DFT results

With HSE06 hybrid DFT, we obtain for Mg4 O8 Sn1 Ti1 [F-43m, #216] a calculated direct band gap of 4.781 eV.

Calculations on Ta2MoC3 [C2/m] (-1.5% uniaxial strain along [001]) with r2SCAN meta-GGA yield a cell parameter a of 13.69 angstrom, a b-axis lattice constant of 3.160 angstrom, a length of lattice vector c of 6.169 angstrom, a mass density of 12.61 g/cc, a mean nearest-neighbour distance of 2.199 angstrom and a shortest Ta–neighbor distance in the first coordination shell of 2.189 angstrom.

With GGA-PBEsol, we obtain for Al1 P3 Sc2 [P-6m2, #187] a volume of 18 Å^3/atom.

Calculations on cubic K2TeBr6 [Fm-3m] with GGA-PBE yield a calculated VBM–CBM gap of 2.0 eV. In the lab, K2TeBr6 (P21/c) shows an optical gap of 2.17 eV (optical).